Computed values

hexagonal Lu1 P1 S1 Zn1 (space group No. 186) / r2SCAN+rVV10 / net magnetic moment 0.00 μB/atom
Sc4Ir7Ge6 (space group Im-3m) / DFT (r2SCAN) / net magnetic moment 0.00 μB/atom
Li4GeS4 (space group I-4) / DFT (r2SCAN) / net magnetic moment 0.00 μB/atom
beta-antimony(III) oxide / DFT-PBE / calculated band gap 2.31 eV; vs experiment: band gap = 3.32 eV (powder, UV-Vis diffuse reflectance)
BaAl2 (space group P63/mmc) / DFT (r2SCAN) / density 4.04 g/cm³ / energy above competing phases 97 meV/atom / cohesive energy 3.27 eV/atom / states at Fermi level 0.47 per eV per atom
orthorhombic Ag1 O4 Pd1 V1 (space group No. 43) / r2SCAN+U / calculated least direct gap 1.11 eV
cubic Fe4 Th1 Zr1 (space group No. 216) / DFT (r2SCAN) / largest atomic moment 2.50 μB / magnetisation 0.89 T / size of the spin polarisation at Fermi level 15 % / lead of parallel spins over the best other order 14 meV per magnetic atom
triclinic Ag1 Au1 Hg2 O4 (space group No. 2) / vdW-DF3-opt2 / calculated band gap 0.34 eV
cubic Co1 O6 Sr2 Ta1 (space group No. 225) / hybrid DFT (HSE06) / calculated band gap 3.99 eV
cubic Al1 Br2 I6 Li1 Si1 (space group No. 198) / DFT (r2SCAN) / net magnetic moment 0.00 μB/atom
rhombohedral O2 Rb1 Y1 (space group No. 166) / r2SCAN+rVV10 / volume 16.9 Å³/atom
hexagonal SrGe₂ (strontium digermanide) (space group No. 191) / DFT-PBE / density 4.89 g/cm³ / cohesive energy 3.46 eV/atom / states at Fermi level 0.43 per eV per atom
3R-silver cobalt oxide / DFT-PBE / volume 11.2 Å³/atom
trigonal Ac2 Br9 Cs3 (space group No. 150) / DFT-PBE / net magnetic moment 0.00 μB/atom
RbPdPb (space group F-43m) / DFT (r2SCAN) / net magnetic moment 0.00 μB/atom
rhombohedral Li2 Mn1 Se2 (space group No. 166) / r2SCAN+rVV10 / density 3.75 g/cm³ / energy above competing phases 58 meV/atom / cohesive energy 3.59 eV/atom
tetragonal Co1 P1 Zr4 (space group No. 124) / DFT (r2SCAN) (remark: the magnetic order is undecided) / net magnetic moment 0.01 μB/atom
orthorhombic Cl2 I1 W1 (space group No. 40) / r2SCAN+U / net magnetic moment 0.00 μB/atom
CeCr2B6 (space group Immm) / DFT (r2SCAN) / shear modulus 216 GPa / Young's modulus 503 GPa
NaCuSe (space group P4/nmm) / hybrid DFT (HSE06) / calculated band gap 1.24 eV
HT-LCO / G0W0 with the Bethe-Salpeter equation (from r2SCAN) / calculated optical gap by G0W0 and the Bethe-Salpeter equation 1.51 eV / energy of the lowest direct exciton by G0W0 and the Bethe-Salpeter equation 1.56 eV / calculated binding energy of the exciton that the optical gap counts 1.44 eV
tetragonal As1 Ba1 Cd1 F1 (space group No. 129) / hybrid DFT (HSE06) / formation energy -2.00 eV/atom
CsRbCr2Br6 (space group Pc) / r2SCAN+rVV10 / formation energy -1.43 eV/atom
tetragonal Cs1 Mn1 N1 (space group No. 129) / DFT (r2SCAN) / net magnetic moment 0.00 μB/atom